cubic aluminium phosphide | DFT-LDA | V/N 20 Å³ per atom
monoclinic Tl2SnPbSe3 (Cm, No. 8) | r²SCAN | calculated Eg 0.4 eV
tetragonal TiSiSb (P4/nmm, No. 129) | PBEsol+DMFT | largest long-lived d-shell local moment in the paramagnetic state 0.103 μ_B | largest instantaneous d-shell magnetic moment 1.646 μ_B | m*/m_band 1.115
LaGeTaO6 (P-31c) | GGA-PBEsol | lowest Γ-point phonon frequency excluding acoustic modes (imaginary reported as negative) 75.93 cm-1 | mean clamped-ion dielectric constant 4.440 | static refractive index n(0) averaged over directions 2.107 | birefringence Δn (ne − no) -0.142
tetragonal Hf4TeSe3 (I4mm, No. 107) | rVV10 | bulk modulus 54 GPa
tetragonal LaYAuZn (P4mm, No. 99) | HSE | calculated Eg 0.0 eV
monoclinic Cu2CaSnSe3S (Cm, No. 8) | GGA-PBEsol | calculated Eg 0.4 eV
orthorhombic Pd2B (Pnnm, No. 58), +1% uniaxial strain along [001] | r²SCAN | lowest Γ-point phonon frequency excluding acoustic modes (imaginary reported as negative) 93.51 cm-1
L12 MnPt3 | DFT-LDA (remark: without LO-TO splitting) | highest phonon wavenumber at q = 0 (without LO–TO splitting) 211 cm-1
orthorhombic indium monosulfide | HSE06+D3(BJ) | calculated minimum vertical band gap 2.471 eV; vs observed: smallest direct gap 2.45 eV (single crystal, 290 K, electroreflectance)
orthorhombic Al4P2AsSb (Amm2, No. 38), +0.75% biaxial strain in the (001) plane | rSCAN | V/N 23 Å³ per atom
orthorhombic MgZn3F8 (Immm, No. 71) | r²SCAN (remark: doubtful) | hole effective mass (harmonic mean over directions) 2.401 mₑ